Calculated properties

RuNiCuAl3 (space group Cmcm) by r2SCAN+rVV10 => formation energy per atom -0.37 eV atom⁻¹
CuInS2 (space group P3m1) by r2SCAN => formation energy per atom -0.58 eV atom⁻¹ [lab value: CuInS2 (I-42d): formation enthalpy = -221.7 kJ/mol, or -0.5744 eV/atom]
AlBNSb (space group P6̄m2) by PBE+D3 => formation energy per atom 0.31 eV atom⁻¹
Ga4Sb3P (space group P-43m) by optB88-vdW => formation energy per atom -0.18 eV atom⁻¹
NbTaAsN (space group Pc) by PET-OMat-S (machine-learned potential) => formation energy per atom -0.53 eV atom⁻¹
Hf₂PbBaO₆ (space group Cm) by MACE-MPA-0+D3(BJ) (machine-learned potential) => formation energy per atom -3.20 eV atom⁻¹
AuAgSb (space group P4/nmm) by PBE (remark: doubtful: it includes the strain energy of another functional's geometry) => formation energy per atom 0.12 eV atom⁻¹
Hf₃Si₃N₈ (space group C2) by WC (remark: doubtful: it includes the strain energy of another functional's geometry) => formation energy per atom -1.24 eV atom⁻¹